ωB97X gives K4IBrCl2F4 [No. 38] ((001) biaxial strain, ε = -1.5%) a computed lowest direct bandgap of 8.352 eV.
PET-OMat-S (machine-learned potential) gives Ca2Pd2CoNiP4 [No. 21] a min. optical phonon freq. at Γ (imag. as negative) of 91.94 cm^-1.
EAM (force field) gives Ta3W4Ti [Pmm2] a volume per atom of 17 Å³ per atom.
DFT (r2SCAN) predicts that ordered Cd0.5Hg0.5S0.5Te0.5 [No. 160] ((10-10) biaxial strain, ε = -2.4%) has a strain energy of 6.972 meV/atom and a mean biaxial stress (tension positive) of -1.561 GPa.
rVV10 predicts that 3R-WS2 [R3m] has a volume per atom of 19 Å³ per atom. Experimentally, it has a volume of 17.74 Å³/atom (diffraction).
DFT (r2SCAN) gives ordered Mg0.75Cd0.25Te0.25S0.75 [No. 160] (+0.5% uniaxial deformation along [11-20]) a computed Eg of 2.1 eV.
DFT (r2SCAN) gives K2GaCl5 [No. 107] a ρ of 2.292 g/cm³, an avg. NN distance rNN of 2.546 Å, an a-axis length of 7.266 Å, a c of 8.924 Å and a mean separation ⟨d⟩ between potassium and its 10 closest neighbors of 3.462 Å.
rVV10 predicts that MnCoSe2 [No. 115] (remark: doubtful) has an a-axis length of 3.766 Å, a c of 5.568 Å, a ρ of 5.715 g/cm³ and an avg. NN distance rNN of 2.391 Å.
DFT (r2SCAN) predicts that beta-Sn3N4 has a computed lowest direct bandgap of 0.541 eV. In experiments on Sn3N4 (γ, spinel, Fd-3m), the band gap is 1.6 eV (direct, approximate).
DFT (PBEsol) predicts that SnSi3C6 [Cm] (at 10 GPa) has a DOS within ~0.2 eV of EF of 0.170 states/eV per atom.
WC gives Ca2CuGa [No. 225] a DOS within ~0.2 eV of EF of 0.629 states/eV per atom, an avg. Fermi velocity vF of 5.982 10⁵ m/s, a VRH shear modulus G of 24.76 GPa, an isotropic Young's modulus in the Voigt–Reuss–Hill (VRH) scheme of 62.76 GPa, a C11 of 62.04 GPa and a C12 of 36.38 GPa.
hybrid DFT (HSE06) predicts that ordered InP0.25As0.5Sb0.25 [No. 111] has a computed Eg of 0.3 eV.
r2SCAN+D4 gives BaSrPF [No. 129] (remark: without LO-TO splitting) a top zone-centre optical mode of 247 cm^-1.
DFT (PBEsol) gives ordered Ga0.5Al0.5As0.5Sb0.5 [No. 156] (at 6 GPa) a min. optical phonon freq. at Γ (imag. as negative) of 34.15 cm^-1, a lattice thermal conductivity (κxx + κyy + κzz)/3 at room temperature of 17.13 W m-1 K-1, a κL perpendicular to c at room temperature of 18.64 W m-1 K-1, a lattice contribution to the c-axis thermal conductivity at room temperature of 14.10 W m-1 K-1 and a directionally averaged lattice thermal conductivity at room temperature without isotope scattering of 17.33 W m-1 K-1.
hybrid DFT (HSE06) gives AuAgCu [No. 44] a DOS within ~0.2 eV of EF of 0.211 states/eV per atom and an avg. Fermi velocity vF of 13.72 10⁵ m/s.
MACE-MPA-0 (machine-learned potential) gives ZnGa2SiP4 [I-42m] a highest Gamma-point phonon wavenumber of the calculated cell of 425.5 cm^-1.
DFT (PBEsol) gives HfRuCuSi2 [No. 119] ((001) biaxial strain, ε = +2.25%) (remark: without LO-TO splitting) a top zone-centre optical mode of 536 cm^-1.
DFT (r2SCAN) gives GeSiC [No. 44] a ΔHf of 0.4 eV atom⁻¹.
optB88-vdW gives HfSi4C5 [No. 156] a ΔHf of -0.2 eV atom⁻¹.
r2SCAN+rVV10 gives Co3Ag2Ru3 [No. 156] (keeping the Co3Ag2Cu3 lattice) a DOS within ~0.2 eV of EF of 0.845 states/eV per atom, a spin polarisation in the vicinity of the Fermi level of -1.71 % and a largest on-site spin moment of 2.027 Bohr magnetons.
DFT (PBEsol) gives B5N2PAs2 [Cm] an average electron effective mass of 0.49 m_e.
DFT (r2SCAN) predicts that HfZrIn [No. 129] has a min. optical phonon freq. at Γ (imag. as negative) of 72.49 cm^-1.
hybrid DFT (HSE06) gives KNa2AuO2 [No. 58] a ΔHf of -1.1 eV atom⁻¹.
hybrid DFT (HSE06) predicts that Ca2Pd [No. 140] (remark: doubtful: it includes the strain energy of another functional's geometry) has a ΔHf of -0.6 eV atom⁻¹.
MS2 predicts that SrBiF5 [No. 15] (remark: doubtful: it includes the strain energy of another functional's geometry) has a ΔHf of -3.0 eV atom⁻¹.
DFT (PBEsol) gives Hg2SnGeP4 [I-4] a C44 of 44.94 GPa, a Hill-averaged Poisson ratio of 0.292, a longitudinal acoustic velocity (polycrystalline average) of 4.279 km s⁻¹, a polycrystalline transverse sound velocity of 2.319 km s⁻¹ and a Debye temperature from elastic constants of 268.8 K.
DFT (r2SCAN) predicts that ordered Mo0.25W0.75C [No. 8] has a longitudinal acoustic velocity (polycrystalline average) of 4.949 km s⁻¹, a polycrystalline transverse sound velocity of 2.632 km s⁻¹ and a Debye temperature from elastic constants of 389.9 K.
r2SCAN+rVV10 gives CuGa3P2Se2 [No. 115] a ΔHf of -0.5 eV atom⁻¹.
DFT (r2SCAN) gives Lu2TaNbO8 [I-4] a mean high-frequency relative permittivity of 4.480, an isotropically averaged refractive index n(λ → ∞) of 2.117 and a double refraction (ne − no) of -0.068.
SOGGA predicts that Sc2FeRuIn2 [No. 38] has a min. optical phonon freq. at Γ (imag. as negative) of 111.7 cm^-1.
r2SCAN+SOC gives Ag2RbPS4 [I-42m] an average electron effective mass of 0.26 m_e.
hybrid DFT (HSE06) gives BaVN3 [No. 63] (at 4 GPa) (remark: doubtful) a computed Eg of 0.4 eV.